r2SCAN run on monoclinic Zn₂Pt₃Pd₄ (C2/m, monoclinic) finished: colour CIELAB (L*) = 86, colour CIELAB (a*) = 0.00, colour CIELAB (b*) = 5, colour CIELAB (C*) = 5
r²SCAN+rVV10 run on Rb3Cd2Br7 (I4/mmm) finished: volume = 34 Å³ per atom
r2SCAN run on Rh2PtGa2 (P-3m1) finished: interband ε2 (0.5 eV) = 37, interband ε2 (0.75 eV) = 26, interband ε2 (1 eV) = 18, interband ε2 (1.25 eV) = 16, interband ε2 (1.5 eV) = 17, interband ε2 (2 eV) = 17
HSE06 run on monoclinic RhPoCl (C2/m, monoclinic) finished: theoretical band gap = 1.5 eV
r2SCAN run on monoclinic IrK₃Rb₂O₆ (C2/m, monoclinic) finished: mean spins with what they induce (Ir) = 2 μB
r2SCAN run on monoclinic Cr₂Ti₂C₃ (C2/m, monoclinic) finished: largest spin moment within a sphere = 1.11 μB
r²SCAN+rVV10 run on rock-salt EuSe finished: volume = 28 Å³ per atom; vs experiment: volume = 29.66 Å³/atom (diffraction)
r2SCAN run on Y6MnAl2 (P-62m) finished: resistivity times mean free path along worst axis = 106 ×10⁻¹⁶ Ω m², spin polarisation of current = -6 %
r2SCAN run on orthorhombic InTi₄Zr (Cmmm, orthorhombic) finished: largest spin moment within a sphere = 0.59 μB
r²SCAN+rVV10 run on trigonal ordered W₀.₇₅Mo₀.₂₅TeSe (P3m1, trigonal) finished: electron mass (in the ab plane) = 0.31 m_e
r²SCAN+rVV10 shifted to the HSE06 gap run on orthorhombic CdLaCsTe₃ (Cmcm, orthorhombic) finished: refractive index at 589 nm (along a) = 2.82, refractive index at 589 nm (along b) = 2.64, refractive index at 589 nm (along c) = 2.83
r2SCAN run on Nb3Co5 (Cmmm) finished: magnetic moment = 0.6 μB per atom
r2SCAN run on rhombohedral WB₂ (R3̄m, rhombohedral) finished: interband ε2 (0.5 eV) = 44, interband ε2 (0.75 eV) = 33, interband ε2 (1 eV) = 27, interband ε2 (1.25 eV) = 24, interband ε2 (1.5 eV) = 19, interband ε2 (2 eV) = 13
r²SCAN shifted to the HSE06 gap run on monoclinic Au₂PtMgO₄ (P2/m, monoclinic) finished: theoretical onset above band gap = 0.74 eV, onset of direct absorption at 10 per μm = 1.64 eV, direct absorption at 589 nm = 18 per μm, efficiency of an ideal solar cell 0.5 μm thick by direct absorption = 12.2 %
r2SCAN run on tetragonal AuNi₃La₂Si₄ (P4̄m2, tetragonal) finished: bulk modulus = 130 GPa
r2SCAN run on trigonal IrCaSrO₆ (P3̄1c, trigonal), 193Ir Mössbauer spectroscopy finished: isomer shift against Ir metal (Ir) = 2.44 mm/s
r2SCAN run on hexagonal Cu₂Pt₃Y (P6/mmm, hexagonal) finished: mean interband ε2 from 800 to 2500 nm = 39
r²SCAN shifted to the HSE06 gap run on orthorhombic Lu₃O₄Br (Cmcm, orthorhombic) finished: refractive index at 589 nm (along a) = 2.00, refractive index at 589 nm (along b) = 1.98, refractive index at 589 nm (along c) = 1.99
r²SCAN+rVV10 run on monoclinic C₆H₈MnO₄ (C2/c, monoclinic) finished: elastic constant (C44) = 9.2 GPa, elastic constant (C55) = 19.0 GPa, elastic constant (C66) = 19.9 GPa, elastic constant (C15) = 10.6 GPa, elastic constant (C25) = 9.4 GPa, elastic constant (C35) = 4.1 GPa
r²SCAN+rVV10 run on tetragonal CuSbAs₂ (I4̄2d, tetragonal) finished: states at the Fermi level = 0.089 per eV per atom
r2SCAN run on Ba2Zn3Ga5 (P-4m2) finished: electrons per atom (filled shells, Ba 5p) = 5.9, band centre from the Fermi level (filled shells, Ba 5p) = -13.40 eV, electrons per atom (filled shells, Zn 3d) = 10, band centre from the Fermi level (filled shells, Zn 3d) = -7.31 eV, electrons per atom (filled shells, Ga 4s) = 1.3, band centre from the Fermi level (filled shells, Ga 4s) = -6.00 eV
r2SCAN run on tetragonal Au₂Tb₅Sb (I4/mcm, tetragonal) finished: unscreened plasma energy of free electrons = 2.31 eV, least unscreened plasma energy over polarisations = 2.17 eV, lowest plasmon = 13.39 eV, plasmonic quality −ε1/ε2 at 633 nm = 0.25, sunlight absorbed by an opaque piece = 46 %, daylight through a 10 nm film = 38 %
r²SCAN+SOC run on tetragonal MoNa₃O₄Cl (P4/nmm, tetragonal) finished: r2SCAN gap with the coupling = 4.79 eV
r2SCAN run on tetragonal Ir₄MnTi₃ (P4/mmm, tetragonal) finished: states at the Fermi level = 0.69 per eV per atom